Computed values

HSE06 gives Ga₅Hf₃ [Pmmm] a mean atomic volume of 17.7 A^3/atom.
r²SCAN-L gives Zr2TaN3 [Immm] (on the lattice of Zr2VN3) a calculated electronic band gap of 0.00 eV.
MACE-MPA-0 (machine-learned potential) gives fcc Ca [Fm-3m] (-1.5% uniaxial strain along [111]) a mean atomic volume of 42.1 A^3/atom. Measurements on unstrained Ca (Fm-3m) find a volume of 43.63 Å³/atom (299 K, diffraction).
PET-OMat-S (machine-learned potential) predicts that FeAlB₂O₆ [R-3] (remark: not the ground state) has a mean atomic volume of 8.7 A^3/atom.
HSE06 predicts that ZnAuTi [P4mm] has a mean atomic volume of 16.2 A^3/atom.
PBEsol gives Fr2AgBiBr2Cl4 [I4/mmm] a total (electronic + ionic) dielectric constant of 13.5.
LDA gives CuMoV₂ [P4/mmm] a density of states N(E) averaged over approximately EF ± 0.2 eV of 1.048 states/eV per atom and a mean Fermi velocity ⟨vF⟩ of 2.812 10⁵ m/s.
BEEF-vdW predicts that HgRb₄P₂ [R-3m] has a mean atomic volume of 42.3 A^3/atom.
PET-MAD-S 1.6 (machine-learned potential) gives K₄RbF₅ [C2/m] a Voigt–Reuss–Hill shear modulus of 18.72 GPa, a Hill-averaged Young's modulus of 47.53 GPa, a Hill-averaged Poisson ratio of 0.270, a vL (polycrystal) of 4.548 km s⁻¹, an aggregate shear-wave velocity VS of 2.554 km s⁻¹ and a Debye temperature ΘD from the average sound velocity of 314.4 K.
PBEsol predicts that ZnMg₆Se₃Te₄ [R3m] has a compression modulus of 42 GPa.
HSE06 gives CuBC₄N₄ [P-43m] a calculated electronic band gap of 4.83 eV.
PBEsol+DMFT predicts that TiZrHfTe₆ [P3m1] has a long-time d-shell moment in the paramagnet (maximum over sites) of 0.058 μB, a maximum equal-time d-shell moment of 1.453 μB and a quasiparticle mass renormalisation of 1.045.